Computed values

## Hf3NbC4 (hafnium niobium carbide) (space group R-3m, No. 166)
MACE-MPA-0 (machine-learned potential) results
bulk modulus K: 292 GPa

## intermetallic CoNi (space group P4/mmm, No. 123)
DFT (LDA) results
density of states N(E) averaged over approximately E_F ± 0.2 eV: 1.215 states/eV per atom
spin polarization near the Fermi level: -69.89 %
maximum local spin moment: 1.592 Bohr magnetons
experimental value: CoNi (Fm-3m): ordered moment 1.8 μB (for Co, neutron diffraction)

## intermetallic SrLa (space group R-3m, No. 166)
DFT (LDA) results
V/N: 38.5 Å^3/atom

## W2IrPt (space group Pmm2)
DFT (r2SCAN) results
a-axis length: 2.759 Å
cell length b: 4.471 Å
length of lattice vector c: 4.896 Å
calculated density: 20.76 g/cm³
average nearest-neighbor distance: 2.742 Å

## Mg3ZnO4 (magnesium zinc oxide) (space group Pm-3m, No. 221), +2.4% shear strain between [001] and [110]
HSE06@PBE results
calculated lowest direct bandgap: 4.781 eV

## SnSiGe2 (space group P3m1, No. 156), +2% biaxial strain in the (0001) plane
DFT-PBE results
total DOS at the Fermi energy: 0.063 states/eV per atom
ΔE vs. the undeformed cell: 8.382 meV/atom
half-trace of the in-plane stress tensor (compression negative): 2.519 GPa

## γ-Si3N4 (space group Fd-3m)
DFT-PBE results
calculated density: 3.943 g/cm³
average nearest-neighbor distance: 1.817 Å
a-axis length: 7.790 Å
first-shell ⟨d⟩ at the Si site: 1.865 Å
experimental value: density 4.03 g/cm³ (γ, spinel), a = 7.738 Å (cubic spinel (gamma), powder, quoted from earlier experiment)

## intermetallic Ru3RhAl4 (space group P4/mmm, No. 123), P4/mmm order with 33% unlike pairs
vdW-DF-cx results
calculated VBM–CBM gap: 0.00 eV

## Cs2CuCoF6 (cesium copper cobalt fluoride) (space group Fm-3m, No. 225)
DFT-PBE results
net magnetic moment μ: 0.28 Bohr magnetons per atom

## SnGeSe2 (space group Pmc21)
GW (G0W0 from PBE) results
calculated VBM–CBM gap: 0.87 eV

## intermetallic InSn4 (space group Ccce, No. 68)
PW91 results
remark: doubtful: it includes the strain energy of another functional's geometry
ΔH_f: 0.13 eV atom⁻¹

## WC-type tantalum carbide
DFT-PBE results
V/N: 11.5 Å^3/atom
experimental value: TaC (Fm-3m): volume 11.04 Å³/atom (diffraction)

## intermetallic TaW6Mo (space group R-3m, No. 166), +6.75% shear strain between [0001] and [1-100]
optB88-vdW results
density of states N(E) averaged over approximately E_F ± 0.2 eV: 0.430 states/eV per atom

## PbCdCl4 (lead cadmium chloride) (space group P4/mmm, No. 123)
DFT-PBE results
remark: without LO-TO splitting
highest Γ-point phonon frequency: 221 cm-1

## intermetallic ZnPb (space group Pmma, No. 51)
DFT-PBE results
density of states N(E) averaged over approximately E_F ± 0.2 eV: 0.422 states/eV per atom
⟨v_F⟩: 10.60 10⁵ m/s

## L12 Fe3Pt (space group Pm-3m), -2.4% biaxial strain in the (001) plane
WC results
density of states N(E) averaged over approximately E_F ± 0.2 eV: 1.069 states/eV per atom
⟨v_F⟩: 3.219 10⁵ m/s
spin polarization near the Fermi level: -51.66 %
maximum local spin moment: 2.686 Bohr magnetons
experimental value: unstrained Fe3Pt (Cu3Au type, Pm-3m): ordered moment 2.7 μB (for Fe, 4.2 K, atomically ordered)